Crystal & Space group & Case & Functional & Remark & Result & experiment \\
\hline
S & #154 & [1$\bar{1}$00] axis strained uniaxially by +3% & GW (G0W0@PBE) & - & calculated band gap 2.93 eV & unstrained S (Fddd): band gap 2.5 eV \\
LaZn & #221 & same cell size and shape as YZn & PET-OMat-S (machine-learned potential) & - & bulk modulus 80 GPa & - \\
S$_{8}$Sn$_{3}$Zr & #166 & [0001] axis strained uniaxially by +0.8% & PET-OMat-S (machine-learned potential) & - & lowest optical phonon at the zone centre (negative if imaginary) 26.46 cm⁻¹ & - \\
Ta5NbN6 & P-6 & - & GGA-PBEsol & - & formation energy -1.37 eV per atom & - \\
Ho2FeSi2 (holmium iron silicide) & C2/m & - & GGA-PBE & - & formation energy -0.71 eV per atom & - \\
GaTe$_{4}$V & #10 & [001] axis strained uniaxially by -1.5% & PW91 & - & density of states within about 0.4 eV of the Fermi level 0.578 states/eV per atom; largest spin moment on one atom 1.587 μB & - \\
C$_{6}$PbSi$_{5}$ & #156 & (10$\bar{1}$0) plane strained biaxially by +0.8% & PET-MAD-S 1.6 (machine-learned potential) & - & energy relative to the unstrained cell 2.171 meV/atom; mean in-plane stress, positive in tension 3.547 GPa & - \\
Cd$_{2}$MgTe$_{5}$Zn$_{2}$ & #44 & (001) plane strained biaxially by -2% & GGA-PBEsol & - & volume 30.9 Å³ per atom & - \\
GeSe$_{6}$Sn$_{2}$ & #162 & ε$_{biax}$ = +2.4% in the (0001) plane, all other strains zero & TASK & - & calculated smallest direct gap 1.329 eV & - \\
KNi2Se2 & I4/mmm & +0.8% biaxial strain in the (001) plane & GGA-PBE & - & volume 20.7 Å³ per atom & unstrained KNi2Se2 (I4/mmm): volume 20.49 Å³/atom (diffraction) \\
Os2Hg2O7 & Fd-3m & - & GGA-PBEsol & doubtful: it includes the strain energy of another functional's geometry & formation energy -0.83 eV per atom & - \\
AlGa$_{3}$O$_{6}$ & #146 & [11$\bar{2}$0] axis strained uniaxially by +1.2% & GGA-PBEsol & - & volume 9.5 Å³ per atom & - \\